HSE06 predicts that the cesium ytterbium chloride Cs$_{2}$YbCl$_{4}$ in I4/mmm, No. 139 (remark: without LO-TO splitting) has a highest zone-center phonon frequency of 228 cm-1. PBEsol gives CaMgO$_{2}$ (calcium magnesium dioxide) in Pmmn, No. 59 (+2.4% equibiaxial strain in (001), other strain components zero) (remark: without LO-TO splitting) a highest zone-center phonon frequency of 506 cm-1. optB88-vdW predicts that the strontium ruthenium oxide SrRu$_{2}$O$_{6}$ in P-31m, No. 162 (+2.25% [1-100]/[0001] shear strain) (remark: doubtful: the differences between the cells may be largely numerical noise or rounding; without LO-TO splitting) has a highest zone-center phonon frequency of 637 cm-1. Measurements on unstrained SrRu2O6 (layered hexagonal, Ru honeycomb, P-31m) find a highest zone-centre phonon of 632.5 cm⁻¹ (powder, 300 K, polarized Raman). r2SCAN predicts that K$_{4}$PdP$_{2}$S$_{8}$ in P-1, No. 2 (remark: without LO-TO splitting) has a highest zone-center phonon frequency of 595 cm-1. r2SCAN gives the indium gallium antimonide InGaSb$_{2}$ in R3m, No. 160 (remark: without LO-TO splitting) a highest zone-center phonon frequency of 214 cm-1. r2SCAN gives Al$_{5}$N$_{2}$P$_{3}$ in R3m, No. 160 ([11-20] axis strained uniaxially by -0.8%) (remark: without LO-TO splitting) a highest zone-center phonon frequency of 751 cm-1. HISS gives Au2Al2SeS3 in C2 (remark: without LO-TO splitting) a highest zone-center phonon frequency of 452 cm-1. HSE06 gives intermetallic ScNi$_{4}$Pb in Cmmm, No. 65 (remark: without LO-TO splitting) a highest zone-center phonon frequency of 326 cm-1. r2SCAN gives SrLaPt2Zn2 in P-3m1 (remark: without LO-TO splitting) a highest zone-center phonon frequency of 188 cm-1. PET-OMat-S (machine-learned potential) gives BaCuAgGeS$_{3}$Se in P1, No. 1 (remark: without LO-TO splitting) a highest zone-center phonon frequency of 362 cm-1. SevenNet-0 (machine-learned potential) predicts that intermetallic RhCu$_{2}$Ga in P4/mmm, No. 123 ([110] axis strained uniaxially by +3%) (remark: without LO-TO splitting) has a highest zone-center phonon frequency of 222 cm-1. r2SCAN+D3(BJ) gives rhombohedral Bi2Se3 in R-3m (+2.4% uniaxial strain along [11-20], other dimensions held) (remark: without LO-TO splitting) a highest zone-center phonon frequency of 178 cm-1. In the lab, unstrained Bi2Se3 (R-3m) shows a highest zone-centre phonon of 174.5 cm⁻¹ (single crystal, Raman scattering). r2SCAN+D3(BJ)-ATM predicts that SrZnSO5 in C2/c (remark: without LO-TO splitting) has a highest zone-center phonon frequency of 808 cm-1. PET-OMat-S (machine-learned potential) gives the cobalt telluride CoTe$_{5}$ in P2/m, No. 10 (external pressure of 1 GPa) (remark: doubtful; without LO-TO splitting) a highest zone-center phonon frequency of 223 cm-1. PBEsol gives Bi$_{2}$O$_{2}$Se (bismuth oxyselenide) in I4/mmm, No. 139 (remark: without LO-TO splitting) a highest zone-center phonon frequency of 433 cm-1. r2SCAN gives the silver nickel phosphide AgNiP in P-6m2, No. 187 (remark: without LO-TO splitting) a highest zone-center phonon frequency of 398 cm-1. MACE-MPA-0 (machine-learned potential) gives intermetallic SrHfPd$_{2}$Al in I-4m2, No. 119 (remark: without LO-TO splitting) a highest zone-center phonon frequency of 239 cm-1. SevenNet-0 (machine-learned potential) gives Zr4ZnSiC2 in P-6m2 (remark: without LO-TO splitting) a highest zone-center phonon frequency of 488 cm-1. PET-MAD-S 1.6+D3(BJ) (machine-learned potential) gives LaHBrI in R3m (on the lattice of LaFBrI) (remark: without LO-TO splitting) a highest zone-center phonon frequency of 793 cm-1. r2SCAN predicts that intermetallic Nb$_{2}$RuNi in P4/mmm, No. 123 (remark: without LO-TO splitting) has a highest zone-center phonon frequency of 256 cm-1. rVV10 gives O (oxygen) in Cmcm, No. 63 (remark: without LO-TO splitting) a highest zone-center phonon frequency of 1512 cm-1. r2SCAN+D3(BJ) predicts that Pt$_{3}$SSe$_{5}$ in P3m1, No. 156 (remark: without LO-TO splitting) has a highest zone-center phonon frequency of 317 cm-1. PBEsol predicts that intermetallic Ti$_{3}$Zn$_{2}$Sn in P4/mmm, No. 123 (constrained to the Ti$_{3}$Zn$_{2}$Ga lattice) (remark: without LO-TO splitting) has a highest zone-center phonon frequency of 280 cm-1. PET-OMat-S (machine-learned potential) gives NiCuIn4 in I422 (remark: without LO-TO splitting) a highest zone-center phonon frequency of 177 cm-1. r2SCAN gives the magnesium calcium zinc oxide MgCaZn$_{3}$O$_{5}$ in Imm2, No. 44 (remark: without LO-TO splitting) a highest zone-center phonon frequency of 596 cm-1. HSE06 gives intermetallic Pt$_{2}$NiIn in P4/mmm, No. 123 (remark: without LO-TO splitting) a highest zone-center phonon frequency of 196 cm-1. PET-OMat-S (machine-learned potential) predicts that CdPdAu6 in I4/mmm (remark: without LO-TO splitting) has a highest zone-center phonon frequency of 146 cm-1. r2SCAN gives intermetallic TaNb$_{2}$Au$_{6}$Pb$_{3}$ in Cmmm, No. 65 (constrained to the TaNb$_{2}$Au$_{6}$Ga$_{3}$ lattice) (remark: without LO-TO splitting) a highest zone-center phonon frequency of 237 cm-1. PBEsol gives intermetallic MgPd$_{5}$ in Cmmm, No. 65 (ε$_{biax}$ = +1.2% in the (001) plane) (remark: without LO-TO splitting) a highest zone-center phonon frequency of 269 cm-1. PET-OMat-S+D3(BJ) (machine-learned potential) predicts that the indium gallium aluminum antimonide In$_{2}$GaAlSb$_{4}$ in P-4m2, No. 115 (remark: without LO-TO splitting) has a highest zone-center phonon frequency of 312 cm-1. HSE06 gives the rubidium lead antimonide Rb$_{2}$PbSb$_{2}$ in Ibam, No. 72 (remark: without LO-TO splitting) a highest zone-center phonon frequency of 153 cm-1. r2SCAN predicts that intermetallic MnCu$_{4}$In in F-43m, No. 216 ([110] axis strained uniaxially by +1%) (remark: without LO-TO splitting) has a highest zone-center phonon frequency of 328 cm-1.